Calculated properties

According to OFR2, RbCO<sub>3</sub> in R-3c, rhombohedral (remark: doubtful: the average over energy may be far from the value at the Fermi level itself, and can even change the other way) has a density of states within about 0.2 eV of the Fermi energy of 1.103 states/eV per atom. According to r2SCAN, Y<sub>6</sub>Pb<sub>3</sub>O<sub>2</sub> in I4/mmm, tetragonal has a density of states within about 0.4 eV of the Fermi energy of 0.496 states/eV per atom. According to r2SCAN, NaGaGe in P6<sub>3</sub>/mmc, hexagonal has an enthalpy of formation of -0.2 eV per atom. According to r²SCAN+D3(BJ), ZnCdAl<sub>4</sub>O<sub>8</sub> in C2/m, monoclinic has an enthalpy of formation of -2.7 eV per atom. According to HSE06, MnNbVO<sub>6</sub> in P1, triclinic (on the lattice of CuNbVO6) has a calculated E<sub>g</sub> of 2.2 eV. According to r²SCAN+D3(BJ), Ge2STe3 in Cm (+1.6% biaxial strain in the (001) plane, other dimensions held) (remark: doubtful: a control may not isolate what it is meant to, or may not be quite as described) has a min. optical phonon freq. at Γ (imag. as negative) of 45.90 1/cm. According to WC, Ru5Ni in P-6m2 (on the lattice of Ru5Pt) has a density of states within about 0.2 eV of the Fermi energy of 1.082 states/eV per atom. At the rVV10 level, HfGe<sub>3</sub>S<sub>2</sub>Se<sub>6</sub> in Pm, monoclinic shows a density of states within about 0.4 eV of the Fermi energy of 0.375 states/eV per atom, a G<sub>VRH</sub> of 11.83 GPa, a Young's modulus (Voigt–Reuss–Hill average) of 31.18 GPa and a Voigt-Reuss-Hill Poisson ratio ν<sub>VRH</sub> of 0.318. At the LDA level, boron phosphide in P6<sub>3</sub>/mmc, hexagonal shows a cell volume per atom of 17 A^3/atom. When BP (F-43m) is measured, the volume is 11.77 Å³/atom (diffraction). According to r2SCAN, boron nitride in R3m, rhombohedral has a calculated smallest valence-to-conduction band gap at the same k-point of 8.072 eV. When BN (hexagonal (layered), P63/mmc) is measured, the smallest direct gap is 6.42 eV (film, 300 K, photocurrent excitation spectroscopy). At the PET-OMAD-S+D3(BJ) (machine-learned potential) level, ZnSb2Se in R3m (remark: without LO-TO splitting) shows a maximum zone-center phonon frequency (no LO-TO splitting) of 214 1/cm. At the r2SCAN level, LaPd4Zn2 in I4/mmm shows a density of states within about 0.2 eV of the Fermi energy of 0.363 states/eV per atom. At the PBEsol level, MoP in P-6m2 shows an electron-phonon resistivity at 300 K of 10 μΩ cm. According to PBEsol+D3, sodium hydrogen sulfide in I4/m, tetragonal (+2.4% biaxial strain in the (001) plane) has a cell volume per atom of 17 A^3/atom. According to r2SCAN, Sr<sub>2</sub>Ga<sub>2</sub>O<sub>5</sub> in C2/m, monoclinic (remark: without LO-TO splitting) has a maximum zone-center phonon frequency (no LO-TO splitting) of 657 1/cm. At the r2SCAN level, K<sub>2</sub>SrOsO<sub>6</sub> in Fm-3m, cubic shows a G<sub>VRH</sub> of 36.15 GPa, a Young's modulus (Voigt–Reuss–Hill average) of 94.58 GPa, a c<sub>11</sub> of 188.5 GPa, a c<sub>12</sub> of 28.96 GPa and a c<sub>44</sub> of 19.91 GPa. At the PET-OMat-S (machine-learned potential) level, B20 RuGe (remark: without LO-TO splitting) shows a maximum zone-center phonon frequency (no LO-TO splitting) of 287 1/cm. At the EAM (force field) level, MoPt2Au2 in P-3m1 shows a min. optical phonon freq. at Γ (imag. as negative) of 28.87 1/cm. At the r2SCAN level, LuMoO<sub>4</sub>Cl in P-1, triclinic (+1% biaxial strain in the (001) plane) shows a maximum first-shell Cl–neighbour separation r<sub>max</sub> of 2.687 Å and an ε<sub>⊥</sub> (normal to the (001) plane) of -0.848 %. At the HSE06+D3(BJ) level, CuAgAl<sub>2</sub>C<sub>2</sub>O<sub>2</sub>Cl<sub>8</sub> in P1, triclinic (-1.5% uniaxial strain along [010]) shows a calculated E<sub>g</sub> of 5.4 eV. According to MGGAC, BeHg4Se5 in I-4 has an effective mass of electrons of 0.09 m_e. According to r²SCAN+rVV10, aluminium oxychloride in Pmmn, orthorhombic has a cell volume per atom of 15 A^3/atom. When it is measured, the volume is 16.71 Å³/atom (diffraction). According to optB88-vdW, CdO in Fm-3m has a cell volume per atom of 13 A^3/atom. Measurements on CdO (Fm-3m) find a volume of 12.95 Å³/atom (diffraction). According to HSE12s, PbSi<sub>3</sub>CGe<sub>3</sub> in Amm2, orthorhombic has a cell volume per atom of 19 A^3/atom. At the PET-OMat-S (machine-learned potential) level, Ti3AgN in P6_3/mmc, no. 194 shows a cell volume per atom of 14 A^3/atom. At the MS0 level, Fe<sub>2</sub>MnPd in Cmmm, orthorhombic (remark: not the ground state; doubtful) shows a cell volume per atom of 13 A^3/atom. At the HSE06 level, GaSbO3 in R3m shows a calculated smallest valence-to-conduction band gap at the same k-point of 4.684 eV. At the BEEF-vdW level, CuPd<sub>2</sub> in I4/mmm, tetragonal shows a density of states within about 0.2 eV of the Fermi energy of 1.265 states/eV per atom and an average Fermi velocity of 2.896 10⁵ m/s. At the PBEsol level, Ta<sub>2</sub>W<sub>4</sub>Nb in R-3m, rhombohedral shows an electron-phonon resistivity at 300 K of 6 μΩ cm. According to PBEsol, CaPtSi2 in P63/mmc has a G<sub>VRH</sub> of 35.14 GPa, a Young's modulus (Voigt–Reuss–Hill average) of 91.76 GPa, a c<sub>11</sub> of 187.0 GPa, a c<sub>12</sub> of 149.1 GPa, a c<sub>13</sub> of 43.01 GPa and a c<sub>33</sub> of 58.83 GPa. At the PET-OMat-S (machine-learned potential) level, Ni<sub>2</sub>InSb in P-6m2, hexagonal shows a min. optical phonon freq. at Γ (imag. as negative) of 128.0 1/cm. According to vdW-DF-C09, NaCuHgSnSe<sub>4</sub> in I-4, tetragonal has a cell volume per atom of 28 A^3/atom.